DFT results

| formula | space group | case | expt. | functional | result |
|---|---|---|---|---|---|
| KRb3Li4Te4 | No. 107 | biaxial ε_∥ = -1.5%, (001) plane | - | HSE06 | calculated min. direct gap 3.140 eV; strain energy 1.639 meV per atom; direction-averaged in-plane stress σ_ip (positive for tension) -0.557 GPa |
| ScAg2InS4 | No. 10 | - | - | PBEsol | calculated min. direct gap 1.323 eV |
| RbYO2 | No. 194 | P = 10 GPa | - | r2SCANh | calculated min. direct gap 5.410 eV |
| Li2UF8 | No. 139 | - | - | HSEsol | calculated min. direct gap 4.715 eV |
| Zr2HfS2Se4 | No. 156 | +1.5% biaxial strain parallel to (0001), zero out-of-plane strain | - | HSE06 | calculated min. direct gap 1.812 eV; median optical transition energy 4.703 eV |
| K2PdHg2Cl8 | C2/m | - | - | rMS-RPBEl | calculated min. direct gap 1.919 eV |
| MgSnSi2O7 | No. 5 | in the MgTiSi2O7 lattice | - | LDA | calculated min. direct gap 3.941 eV |
| C16H4F10N4 | No. 2 | - | - | HSE06+D3(BJ) | calculated min. direct gap 3.429 eV |
| Ag4SiGeS6 | No. 1 | - | - | B1WC | calculated min. direct gap 1.929 eV |
| SiO2 (silica) | No. 4 | +4.5% [100]/[010] shear strain | unstrained SiO2 (P42/mnm): optical gap = 8.75 eV (single crystal, 290 K, optical absorption threshold) | HSE06 | calculated min. direct gap 7.408 eV; direction-averaged hole mass m_h (harmonic mean) 2.087 mₑ; strain energy 2.516 meV per atom; stress in shear 1.158 GPa |
| PbMgSe2 | No. 26 | - | - | HSE06 | calculated min. direct gap 2.726 eV; median optical transition energy 5.411 eV |
| Pb6SnSTe6 | No. 160 | - | - | HSE06 | calculated min. direct gap 0.884 eV |